Calculations on H8 Mg3 Y7 [P4/mmm, No. 123] with r2SCAN yield a calculated bandgap energy of 0.00 eV.
With HSE06, we obtain for Au1 K1 O2 [Cmcm, No. 63] a calculated bandgap energy of 3.22 eV.
Calculations on Cs2 Pt3 Ra2 [I213, No. 199] with r2SCAN yield a calculated bandgap energy of 1.37 eV.
Calculations on Cs2 F6 Hf1 [Fm-3m, No. 225] with HSE06 yield a calculated bandgap energy of 9.20 eV.
With HSE06+D3, we obtain for Ga1 In1 S1 Se1 [P-3m1, No. 164] a calculated bandgap energy of 1.71 eV.
Calculations on Ba1 La2 S4 [I-42d, No. 122] with DD-r2SCANH with spin-orbit coupling yield a calculated bandgap energy of 3.40 eV.
Calculations on RbCd2Zn2Sb3 [P4mm] with HSE06 yield a calculated bandgap energy of 0.00 eV.
With r2SCAN, we obtain for CuFeSe2 [P-42m] a calculated bandgap energy of 0.46 eV.
Calculations on Cl3 H5 O2 [P2/m, No. 10] with r2SCAN+D4 yield a calculated bandgap energy of 2.89 eV.
With HSE06+D3, we obtain for AgBiI4 [P2/m] a calculated bandgap energy of 2.09 eV. Measurements on AgBiI4 (rudorffite, hexagonal setting, R-3m) find a band gap of 1.72 eV (powder, UV-vis diffuse reflectance).
With PBE, we obtain for As2 Mg1 O6 [P42/mnm, No. 136] a calculated bandgap energy of 0.51 eV.
With PBE, we obtain for Ba1 O6 Si2 Zn1 [I4/m, No. 87] a calculated bandgap energy of 3.81 eV.
With HSE06, we obtain for Co1 Fe1 Ni1 O4 [Imma, No. 74] a calculated bandgap energy of 1.47 eV.
Calculations on SrCaHf2O6 [R3] with r2SCAN yield a calculated bandgap energy of 5.46 eV.
With HSE06, we obtain for LaBiAl2O6 [R3] a calculated bandgap energy of 4.69 eV.
With DD-r2SCANH with spin-orbit coupling, we obtain for I-Cu2WS4 a calculated bandgap energy of 2.57 eV. Experiment gives it a band gap of 2.1 eV (powder, diffuse reflectance).
Calculations on Cl5 F1 Mg3 [P31m, No. 157] with HSE06 yield a calculated bandgap energy of 6.86 eV.
With PBE, we obtain for Cl4 Rb1 Tl1 [I41/a, No. 88] a calculated bandgap energy of 2.41 eV.
Calculations on chalcopyrite CuGaTe2 [I-42d, No. 122] with HSE06 yield a calculated bandgap energy of 1.39 eV. As measured, it has a band gap of 1.23 eV (chalcopyrite).
Calculations on KFePO4 [I-4] with r2SCAN+rVV10 yield a calculated bandgap energy of 1.11 eV.
With r2SCAN, we obtain for As1 K1 Tc1 [P4/nmm, No. 129] a calculated bandgap energy of 0.00 eV.
Calculations on Li2MnN2 [I41/amd] with r2SCAN yield a calculated bandgap energy of 0.00 eV.
Calculations on Ge1 Mn1 P2 [I-42d, No. 122] with HSE06+D3 yield a calculated bandgap energy of 1.92 eV.
With HSE06, we obtain for N1 Nb1 O3 Sr2 [Cmc21, No. 36] a calculated bandgap energy of 2.46 eV.